{"formula": "ordered Sn0.125Si0.875", "sg": "P-4m2", "xc": "TPSS", "V/N [Å3/atom]": 21.9}
{"formula": "karelianite (vanadium sesquioxide)", "xc": "PET-OMat-S (machine-learned potential)", "V/N [Å3/atom]": 10.7, "expt.": "volume 9.86 Å³/atom (diffraction)"}
{"formula": "intermetallic RuPtAl2", "sg": "P4/mmm", "xc": "HSE06", "V/N [Å3/atom]": 13.5}
{"formula": "tantalum zirconium carbide (TaZrC)", "sg": "P3m1", "xc": "PBEsol", "V/N [Å3/atom]": 14.9}
{"formula": "intermetallic AgCu2Sn", "sg": "I-4m2", "xc": "PET-OMat-S (machine-learned potential)", "V/N [Å3/atom]": 16.2}
{"formula": "strontium lanthanum silicide (SrLaSi4)", "sg": "I-4m2", "xc": "r²SCAN", "V/N [Å3/atom]": 22.4}
{"formula": "tantalum niobium nitride (Ta5NbN6)", "sg": "P-6", "xc": "PBEsol", "V/N [Å3/atom]": 11.2}
{"formula": "palladium nickel germanide (PdNiGe)", "sg": "P4/nmm", "case": "uniaxial strain ε = +0.5% along [001]", "xc": "SevenNet-l3i5 (machine-learned potential)", "V/N [Å3/atom]": 13.9}
{"formula": "double perovskite CaHe2ZrF6", "xc": "r²SCAN", "V/N [Å3/atom]": 15.6}
{"formula": "manganese cadmium zinc oxide (MnCdZnO3)", "sg": "P-3m1", "xc": "SevenNet-l3i5 (machine-learned potential)", "remark": "not the ground state", "V/N [Å3/atom]": 11.7}
{"formula": "wurtzite gallium phosphide", "sg": "P63mc", "case": "biaxially strained by +1.5% in the (10-10) plane", "xc": "GFN1-xTB (tight binding)", "V/N [Å3/atom]": 23.0, "expt.": "unstrained GaP (F-43m): volume 20.24 Å³/atom (diffraction)"}
{"formula": "ruthenium germanide (Ru2Ge)", "sg": "Fm-3m", "xc": "PET-MAD-S 1.6 (machine-learned potential)", "V/N [Å3/atom]": 15.6}